zinc-blende GaN in F-43m, +1.6% uniaxial strain along [110], other dimensions held / HSE / computed smallest direct gap 2.897 eV / hole mass (harmonic mean over directions) 0.425 m_e / energy relative to the unstrained cell 3.323 meV/atom / uniaxial stress, positive in tension 5.917 GPa [measured: unstrained GaN (wurtzite, P63mc): hole mass 0.8 m_e (approximate); unstrained GaN (zincblende, F-43m): band gap 3.3 eV (0 K)]
rhombohedral NbTiCo10 in R-3 / GGA-PBEsol / magnetic moment 0.87 μB/atom
trigonal TiGe2O6 in P-31m / GGA-PBEsol / formation energy -2.18 eV/atom
monoclinic C6H2F4 (tetrafluorobenzene) in P2_1/c / PET-OMat-S+D3(BJ) (machine-learned potential) (remark: doubtful: it relaxed to a cell whose proportions differ from the given one's by over 8%) / volume 11.7 Å³/atom [measured: volume 11.81 Å³/atom (173 K, diffraction)]
rhombohedral Ba2Pd6GaAs in R-3m / HSE / formation energy -0.85 eV/atom
tetragonal Sc2CrNi9 in P4/mmm / vdW-DF2 (remark: doubtful: it includes the strain energy of another functional's geometry) / formation energy -0.27 eV/atom
monoclinic LuNbS4 in C2/c / SevenNet-0 (machine-learned potential) / shear modulus (Hill average) 20.22 GPa / Young's modulus (Hill average) 53.72 GPa / Poisson's ratio (Hill average) 0.329 / longitudinal speed of sound in a polycrystal 3.926 km/s / transverse speed of sound in a polycrystal 1.984 km/s / elastic Debye temperature 238.7 K
PdNi3Sn3 in Cm / PET-OMat-S (machine-learned potential) / volume 17.2 Å³/atom
tetragonal Hf4MnCu in P4/mmm / r²SCAN / density of states within about 0.2 eV of the Fermi level 1.016 states/eV per atom / spin polarisation near the Fermi level -45.49 % / largest spin moment on one atom 2.439 μB
tetragonal VIr4Pd3 in I4/mmm, cell parameters taken from VIr4Ni3 / DFT-LDA / density of states within about 0.2 eV of the Fermi level 0.780 states/eV per atom
tetragonal NbAsO5 (niobium oxide arsenate) in P4/nmm / r²SCAN / elastic constant C33 116.9 GPa / elastic constant C44 44.67 GPa / Poisson's ratio (Hill average) 0.280 / longitudinal speed of sound in a polycrystal 6.288 km/s / transverse speed of sound in a polycrystal 3.479 km/s / elastic Debye temperature 490.3 K
monoclinic Y2Pd5PtSi in Cm / r²SCAN / formation energy -0.99 eV/atom
cubic Ti6Ga2Se in Fm-3m / HSE / shear modulus (Hill average) 50.53 GPa / Young's modulus (Hill average) 132.3 GPa / elastic constant C11 181.4 GPa / elastic constant C12 82.79 GPa / elastic constant C44 51.37 GPa / Poisson's ratio (Hill average) 0.309
rhombohedral CdBi2S4 in R-3m / HSE06+D3 / lattice constant a 3.977 Å / lattice constant c 37.55 Å / density 6.380 g/cm³ / mean distance to the nearest neighbour 2.712 Å / shortest distance from S to its first shell of neighbours 2.698 Å / longest distance from S to its first shell of neighbours 2.968 Å
Ga2GeS5 in Cmcm / WC / computed smallest direct gap 1.008 eV
monoclinic RhCu11 in C2/m / GGA-PBEsol / bulk modulus 177 GPa
orthorhombic CuO (cupric oxide) in Cmce, cell parameters taken from SnO / rev-vdW-DF2 / magnetic moment 0.50 μB/atom
cubic SrMoS3 in Pm-3m / WC / density of states within about 0.2 eV of the Fermi level 0.510 states/eV per atom
Al5P2As2Sb in C2 / TASK / computed smallest direct gap 2.419 eV
trigonal MgZn5Se2Te4 in P3m1, +0.75% [1-100] uniaxial strain / DFT-LDA / computed band gap 0.52 eV
tetragonal MgCdSnPbS4 in I-4 / DFT-LDA (remark: doubtful: it includes the strain energy of another functional's geometry) / formation energy -0.65 eV/atom
rhombohedral In2NAs in R3m / GGA-PBEsol (remark: doubtful) / mean Fermi velocity 3.578 10⁵ m/s
orthorhombic Li9BiSb2 in Immm, biaxially strained by -0.75% in the (001) plane / GW (G₀W₀@r2SCAN) (remark: doubtful: the k-mesh, or the interpolation on it, may be too coarse) / computed band gap 1.13 eV
rhombohedral MnZrF6 (manganese hexafluorozirconate) in R-3 / CHGNet 0.3.0 (machine-learned potential) / elastic constant C44 12.88 GPa / Poisson's ratio (Hill average) -0.030 / longitudinal speed of sound in a polycrystal 2.692 km/s / transverse speed of sound in a polycrystal 1.931 km/s / elastic Debye temperature 237.0 K
Sr2Zr3O8 in C2/m, at 12 GPa / RS-DDH / computed smallest direct gap 6.716 eV
rhombohedral CdSc2SnO6 in R3, +0.5% [0001] uniaxial strain / r2SCANh / onset of strong absorption (10 per μm) 5.148 eV / reflectance at 589 nm 11.45 % / refractive index at 589 nm 2.022 / extinction coefficient at 589 nm 0.000 / refractive index at 193 nm 2.656 / extinction coefficient at 193 nm 0.633
tetragonal TiIrNi2Ge2 in P4mm / GGA-PBEsol / elastic constant C33 306.8 GPa / elastic constant C44 13.57 GPa / Poisson's ratio (Hill average) 0.423 / longitudinal speed of sound in a polycrystal 4.817 km/s / transverse speed of sound in a polycrystal 1.764 km/s / elastic Debye temperature 251.4 K
hexagonal La2AsTe in P6_3/mmc / MACE-MPA-0 (machine-learned potential) / lowest optical phonon at the zone centre (negative if imaginary) 47.87 cm⁻¹
trigonal SrCu2GeS4 in P3_221, +1.5% [11-20] uniaxial strain / GGA-PBEsol / energy relative to the unstrained cell 0.965 meV/atom / uniaxial stress, positive in tension 1.206 GPa
NiAl2 in Fm-3m, on the lattice of PdAl2 / r²SCAN / bulk modulus 64 GPa
cubic BaSnO3 in Pm-3m, at 2 GPa / DFT-LDA / bulk modulus 170 GPa [measured: BaSnO3 (cubic, Pm-3m) at ambient pressure: bulk modulus 146 GPa (ceramic)]
tetragonal LiZrPdAl in P4/nmm / r2SCAN+rVV10 / density of states within about 0.4 eV of the Fermi level 0.350 states/eV per atom